Si2S3 (R-3m) was studied in r2SCAN+rVV10 (remark: without LO-TO splitting), where its highest-frequency Γ mode without LO–TO splitting equals 498 cm^-1.
Within MACE-MPA-0+D3(BJ) (machine-learned potential), trigonal Ga3P2As (P3m1) (-3% (0001) biaxial strain) is found to have an average volume per atom of 20.2 Å3/atom.
monoclinic PtPbS2Se (C2/m) was studied in TASK (remark: doubtful: the gap is so narrow that the bands may be crossed or inverted), where its theoretical direct band gap equals 0.357 eV.
Within CHGNet 0.3.0 (machine-learned potential), cubic Li2AuGa (F-43m) is found to have an average volume per atom of 15.2 Å3/atom. Experimentally, Li2AuGa (F-43m) has a volume of 14.81 Å³/atom (diffraction).
monoclinic Sc2AlN3 (C2/m) was studied in HSE06 (remark: without LO-TO splitting), where its highest-frequency Γ mode without LO–TO splitting equals 779 cm^-1.
HP-LaPdSn was studied in MS1, where its near-Fermi-level density of states (DOS, window half-width ≈ 0.2 eV) equals 0.276 states/eV per atom.
Within r2SCAN+D3(BJ), tetragonal UNI (P4/nmm) (remark: doubtful) is found to have a near-Fermi-level density of states (DOS, window half-width ≈ 0.2 eV) of 0.559 states/eV per atom and a spin polarisation in the vicinity of the Fermi level of 100 %.
tetragonal MgCu2SnTe4 (P-42m) was studied in HSE06, where its near-Fermi-level density of states (DOS, window half-width ≈ 0.2 eV) equals 0.060 states/eV per atom.
Within MS-B86bl, rhombohedral PbHfO3 (R3m) (at a pressure of 15 GPa) is found to have a theoretical direct band gap of 3.002 eV. Experimentally, PbHfO3 (perovskite, Pbam) at ambient pressure has a band gap of 3.4 eV (optical measurement).
tetragonal Y2LaInO (P4/mmm) was studied in r2SCAN, where its average volume per atom equals 23.4 Å3/atom.
Within r2SCAN+rVV10, rhombohedral MnCr2SnO6 (R3) is found to have a magnetic moment per atom of 0.10 μ_B/atom.
Within r2SCAN+SOC, hexagonal Mg4IrPtAl2 (P-6m2) is found to have an average volume per atom of 17.5 Å3/atom.
rhombohedral NaLuTe2 (R-3m) was studied in PBEsol, where its static dielectric constant ε_0 equals 15.5.
L11 PtCu (R-3m) was studied in optB88-vdW, where its lowest zone-center optical phonon frequency (negative if imaginary) equals 101.8 cm^-1.
tetragonal K2SrSnTe4 (I-42m) was studied in HSE06, where its theoretical direct band gap equals 1.737 eV.
orthorhombic InBNAs (Amm2) was studied in rev-vdW-DF2, where its electron effective mass m* equals 0.19 m0.